| Crystal | Symmetry | Case | experiment | Functional | Remark | Result |
|---|---|---|---|---|---|---|
| La3GaO | P4/mmm, tetragonal | (110) surface, thickness t = 8.0 Å | - | DFT-HSE06 | - | N(E) within ~0.2 eV of EF 0.515 states/eV per atom |
| Zr3Ti2NbN6 | P3m1 | Sb substituting for Nb, 1 in 4 | - | DFT-HSE06 | - | energy of substitution 6.40 eV |
| Ta2Co | I4/mcm, tetragonal | - | volume = 15.49 Å³/atom (diffraction) | DFT-HSE06 | - | average volume per atom 15.2 Å^3/atom |
| Ca2Ni2Ge | - | (100) film, about 9 Å thick (on the ordered crystal's own axes) | - | DFT-PBEsol | - | lattice parameter a 5.478 Å; lattice parameter b 7.586 Å; mean nearest-neighbour distance 2.511 Å; thickness d from the bottommost to the topmost atom 7.521 Å |
| KRbCdSiS4 | I222 | - | - | DFT-HSE06 | doubtful | reciprocal of the direction-averaged inverse hole effective mass 1.817 m₀ |
| Au5Ag | Cmmm, orthorhombic | (100) surface, thickness t = 12.4 Å | - | DFT-HSE06 | - | vacuum work function 4.81 eV |
| HgZn3Te4 | R3m | Sb substituting for Te (site 4 of 4), 1 in 16 | - | DFT-PBEsol | - | calculated largest Eg near the Fermi energy 0.387 eV; calculated electronic gap between occupied and empty levels 0.000 eV |
| Nb3Rh | Pm-3n, cubic | point defect Li_Rh, 1 out of 8 | - | HSEsol | - | N(E) within ~0.4 eV of EF 0.598 states/eV per atom |
| Si2GeO6 | C2, monoclinic | - | - | DFT-r2SCAN | - | theoretical density 3.204 g/cm³; mean nearest-neighbour distance 1.631 Å; lattice parameter a 8.650 Å; lattice parameter b 4.903 Å; length of lattice vector c 5.495 Å; conventional unit-cell parameter β 90.57 degrees |
| Al2In2PAsSb2 | Amm2, orthorhombic | - | - | PET-OMat-S (machine-learned potential) | - | compression modulus 51 GPa |
| Cr5Al | Cmmm, orthorhombic | point defect Ge_Al, 1 out of 4 | - | vdW-DF2 | doubtful: the moment doesn't fit the electron count, so bands are partly filled on this k-mesh | calculated electronic gap between occupied and empty levels 0.000 eV |
| PtNi6Sn | P-6m2, hexagonal | - | - | PBEsol+DMFT | - | largest long-lived d-shell local moment in the paramagnetic state 0.238 μB; largest unscreened (instantaneous) d-shell local moment 1.021 μB |
| Hf2PtAu | P2_1/m, monoclinic | (010) surface, thickness t = 8.7 Å | - | DFT (LDA) | - | N(E) within ~0.2 eV of EF 0.815 states/eV per atom |
| Cd2Zn2S3Te | R3m | (11-20) surface, 4.0 Å film | - | DFT-PBEsol | - | specific surface energy 0.22 J/m^2 |
| TaNb2Mo3 | Amm2, orthorhombic | - | - | DFT-r2SCAN | - | average volume per atom 16.7 Å^3/atom |
| Zn4Sb3PI4 | Cm, monoclinic | - | - | DFT (LDA) | - | average volume per atom 30.0 Å^3/atom |